compound  symmetry  system  theory  remark  result  measured
CaMg₂V₂O₈  R3m  -  r2SCAN  doubtful  electron effective mass 4.96 m_0  -
CaNi2AlGa  F222  -  HSE12  -  near-Fermi-level density of states (DOS, window half-width ≈ 0.4 eV) 0.346 states/eV per atom  -
(110) MgSc₂Zn surface  P4mm  d_slab = 6.6 Å  r2SCAN  -  near-Fermi-level density of states (DOS, window half-width ≈ 0.2 eV) 1.026 states/eV per atom  -
CrPt₂Al  P4/mmm  substitutional Ga on the Al site (GaAl), dopant: Ga, 12.5%  PBEsol  -  near-Fermi-level density of states (DOS, window half-width ≈ 0.4 eV) 0.594 states/eV per atom; spin polarization ratio near the Fermi energy 40.54 %; cell spin magnetic moment 28.39 μB; highest spin moment of any atom 3.142 μB  -
Sc₄Pt₂PdAg  R-3m  neutral Sc on the Ag site (ScAg), vs. pure elements, 32 atoms/cell  HSE06  doubtful: it includes the strain energy of another functional's geometry  E_form 1.3 eV  -
ilmenite ZnSnO₃  -  -  LDA  -  calculated largest energy gap near the Fermi level 1.364 eV; calculated E_LUMO − E_HOMO 1.364 eV  optical gap 3.7 eV (at an unstated temperature, by optical absorption)
Ga₂Ge₂O₇  C2/c  -  SevenNet-l3i5 (machine-learned potential)  -  K_0 91 GPa  -
WMo₃S₄Te₄  Pmm2  neutral Mo on the Te site (MoTe) (next to 3 Mo), simulation box of 24 atoms  r²SCAN+rVV10  -  mean radial displacement of the defect's first coordination shell (positive outward) -0.033 Å; greatest distance moved by any host atom 0.104 Å  -
Fe₂Co₃Ni₂  -  (100) surface slab, ca. 8 Å thick, in the ordered crystal's own setting, outermost Fe sites occupied by Cu  HSE06  -  calculated E_g 0.0 eV  -
(010) Cs₂PdS₂ surface  Immm  d_slab = 7.4 Å  HSE06  -  ionization potential 4.0 eV  -
scheelite-type YVO₄  I4₁/a  neutral Y vacancy (Vac_Y), simulation box of 24 atoms  r2SCAN  -  calculated largest energy gap near the Fermi level 2.298 eV; calculated E_LUMO − E_HOMO 0.000 eV  undoped YVO4 (zircon, I41/amd): band gap 3.8 eV (single crystal, optical absorption and reflectance)
(100) Cu₂SiSe₃ surface  Cmc2₁  d_slab = 5.7 Å  HSE06  -  calculated E_g 2.2 eV  -
YScNi₂Zn  Imm2  -  PBEsol  -  minimum optical phonon frequency ω_min at the Γ point (imaginary modes negative) 125.1 cm-1  -
TaMo₃Se₇Te  Cm  neutral Mo vacancy (VMo) (next to 5 Se and 1 Te), simulation box of 24 atoms  HSE06  -  near-Fermi-level density of states (DOS, window half-width ≈ 0.4 eV) 0.275 states/eV per atom  -
(110) MnFeAs surface  F-43m  d_slab = 9.6 Å  r2SCAN  doubtful  magnetization M 1.3 μB per atom  -
In₃AsSb₂  C2/m  substitutional P on the Sb site (PSb) (next to 5 In and 1 Sb), substitution level 1/8  r2SCAN  doubtful: the cell, or its vacuum, may be too small for this result  ⟨d⟩ from the doped site to its 6 NNs 2.888 Å  -
La2PdNiCu  P21/m  (010) surface, 8.3 Å film  HSEsol  -  calculated E_g 0.0 eV  -
Ti4AlAsN2  P-6m2  neutral N vacancy, 32-atom cell  r2SCAN  -  mean radial displacement of the defect's first coordination shell (positive outward) 0.055 Å; greatest distance moved by any host atom 0.068 Å  -
Ti₂Rh₂CoCuAl₂  P-4m2  substitutional Ge on the Al site (GeAl), substitution level 1/8  r2SCAN  -  near-Fermi-level density of states (DOS, window half-width ≈ 0.4 eV) 0.482 states/eV per atom; spin polarization ratio near the Fermi energy 31.77 %; cell spin magnetic moment 5.951 μB; highest spin moment of any atom 1.467 μB  -
(010) K₂CaSn₂S₄ surface  C2/m  d_slab = 4.0 Å  r2SCAN  -  specific surface energy 0.3 J/m^2  -
Si3C2Ge  Cm  (010) surface, 4.7 Å film  r2SCAN  -  calculated E_g 0.0 eV  -
(010) LaPd₈In₂ surface  P-1  d_slab = 18.5 Å  r2SCAN  -  calculated E_g 0.0 eV  -
TaSiC₂  Cm  substitutional Ge on the C site (GeC) (site 5 of 8), substitution level 1/24  r²SCAN+SOC  -  near-Fermi-level density of states (DOS, window half-width ≈ 0.4 eV) 0.322 states/eV per atom  -
CoI3  R-3  sheet, 2 layers  PBEsol  -  hole eff. mass (directional harmonic avg.) 4.660 m_0  -
MgPd₅Ag₄  P4/mmm  -  EAM (force field)  doubtful: it relaxed to a cell whose proportions differ from the given one's by over 8%  volume per atom 16 Å^3/atom  -
MgAg2SiS4  I-42m  -  HSE06  -  volume per atom 22 Å^3/atom  -
(010) Sr₄Cu₂Al₃ surface  C2/m  d_slab = 4.0 Å  LDA  -  specific surface energy 1.0 J/m^2  -
FeCoNi₄  Pmm2  -  r2SCAN  -  ΔH_f -0.1 eV atom⁻¹  -
(001) alpha-CsReO₄ surface  I4₁/amd  d_slab = 7.3 Å  PBEsol  -  specific surface energy 0.1 J/m^2  -
K2NaInAs2  C2/c  Ge substituting for As, 1 in 8  r²SCAN+D3(BJ)  doubtful: it includes the strain energy of another functional's geometry  substitution energy E_sub 1.8 eV  -
SnGeSi₂O₈  P2/m  neutral Ge vacancy (VGe), vs. pure elements, 48 atoms/cell  PBEsol  -  E_form 11.5 eV  -
RbKSe₅  Cm  neutral Rb self-interstitial (Rbᵢ), simulation box of 28 atoms  HSE06  -  calculated E_LUMO − E_HOMO 0.000 eV  -